compound  symmetry  system  theory  remark  result  expt.
C6H8O5  P2/c  -  RS-DDH  -  calculated direct band gap 5.822 eV  -
ScTi2N3  P-3m1  -  DFT-PBEsol  -  incompressibility 270 GPa  -
orthorhombic intermetallic Pt$_{2}$Ni  Cmcm  -  MACE-MPA-0 (machine-learned potential)  -  volume 14.3 Å^3/atom  -
tetragonal dichromium boride  -  -  DFT-r2SCAN  -  volume 9.2 Å^3/atom  volume 9.67 Å³/atom (diffraction)
trigonal barium rhodium bismuth oxide BaRhBiO$_{6}$  P$\bar{3}$1c  -  DFT-PBEsol  -  E$_{form}$ -1.37 eV per atom  -
orthorhombic CsAsS$_{3}$  Immm  -  mBEEF  doubtful: it includes the strain energy of another functional's geometry  E$_{form}$ -0.66 eV per atom  -
orthorhombic sodium cadmium bromide Na$_{2}$CdBr$_{4}$  Cmmm  -  DFT (LDA)  -  softest optical mode frequency at q = 0 (negative if unstable) 48.76 cm-1  -
ZnCl2  -  sheet, +1.5% biaxial strain in its plane  DFT-r2SCAN  -  calculated direct band gap 5.295 eV  -
triclinic C$_{2}$H$_{6}$N$_{10}$S$_{2}$  P$\bar{1}$  under 1.5 GPa  r2SCAN+D3(BJ)  without LO-TO splitting  ω$_{max}$(Γ) 3120 cm-1  -
monoclinic hafnium zirconium nickel silicide HfZr$_{2}$NiSi$_{4}$  Pm  -  DFT-PBEsol  -  near-Fermi-level density of states (DOS, window half-width ≈ 0.2 eV) 0.508 states/eV per atom  -
rhombohedral intermetallic MgTa$_{2}$Pt$_{4}$Zn  R$\bar{3}$m  at the lattice parameters of MgHf$_{2}$Pt$_{4}$Zn  optB88-vdW  doubtful: a control may not isolate what it is meant to, or may not be quite as described  near-Fermi-level density of states (DOS, window half-width ≈ 0.2 eV) 0.598 states/eV per atom  -
Ag2Al2S3Te  C2  -  SCAN  -  m$_{e}$* 0.22 m_0  -
rhombohedral yttrium titanium nitride Y$_{5}$Ti$_{3}$N$_{8}$  R$\bar{3}$m  under uniaxial strain of -1.6% in the [1$\bar{1}$00] direction  DFT-HSE06  -  near-Fermi-level density of states (DOS, window half-width ≈ 0.4 eV) 0.217 states/eV per atom; ΔE vs. the undeformed cell 3.647 meV/atom; stress along the uniaxial loading direction (positive for tension) -5.963 GPa  -
monoclinic Cs$_{2}$Al$_{2}$Se$_{3}$S  Pm  -  DFT-r2SCAN  -  median energy of optical transitions 7.128 eV  -
tetragonal calcium zirconium oxide  P4/mbm  -  DFT-PBEsol  -  incompressibility 159 GPa  CaZrO3 (GdFeO3-type perovskite, Pnma): bulk modulus 154 GPa (isothermal, from high-pressure compression)
tetragonal intermetallic Sc$_{3}$Ag$_{2}$In  P4/mmm  -  DFT-PBEsol  -  volume 20.2 Å^3/atom  -
CeRhIn  P-62m  -1.5% biaxial strain in the (0001) plane  SOGGA11  -  near-Fermi-level density of states (DOS, window half-width ≈ 0.2 eV) 1.539 states/eV per atom; ΔE vs. the undeformed cell 3.838 meV/atom; average in-plane normal stress (+ tensile, − compressive) -1.312 GPa  -
tetragonal intermetallic Fe$_{4}$CoGa$_{5}$  P4/mmm  -  rev-vdW-DF2  -  calculated energy gap 0.00 eV  -
tetragonal nickel gold antimonide Ni$_{5}$Au$_{2}$Sb  I4/mmm  -  LAK  -  calculated energy gap 0.00 eV  -
hexagonal intermetallic TaCr$_{2}$  P6$_{3}$/mmc  -  DFT-r2SCAN  -  length of lattice vector a 4.869 angstrom; cell parameter along the c axis 7.993 angstrom; ρ$_{calc}$ 11.53 g/cm3; mean distance to the closest neighbouring atom 2.549 angstrom  a = 4.925, c = 8.062 Å (MgZn2 type (C14), high-temperature form), density 11.2 g/cm³ (C14)
monoclinic intermetallic WTaMoCo$_{5}$  Cm  at the lattice parameters of WTaMoRu$_{5}$  DFT-HSE06  doubtful  near-Fermi-level density of states (DOS, window half-width ≈ 0.2 eV) 0.335 states/eV per atom; spin polarisation near the Fermi level 48.17 %; highest spin moment of any atom 2.310 μ_B  -
monoclinic niobium cobalt antimonide Nb$_{2}$CoSb  P2$_{1}$/m  -  DFT-HSE06  doubtful  volume 17.7 Å^3/atom  -
trigonal lithium silver fluoride Li$_{2}$AgF$_{3}$  P$\bar{3}$m1  under 4.5 GPa  DFT-HSE06  -  strong-absorption onset (α = 10 μm⁻¹) 5.718 eV; optical reflectance for 589 nm light 5.084 %; refractive index at a wavelength of 589 nm 1.582; imaginary part of the refractive index at 589 nm 0.000; refractive index at a wavelength of 193 nm 1.798; imaginary part of the refractive index at 193 nm 0.431  -
tetragonal intermetallic CrCo$_{4}$Ga$_{3}$  P4/mmm  -  PBEsol+SOC  -  near-Fermi-level density of states (DOS, window half-width ≈ 0.2 eV) 0.662 states/eV per atom; highest spin moment of any atom 1.492 μ_B; highest atom-resolved orbital moment m$_{L}$ in absolute value 0.026 μ_B  -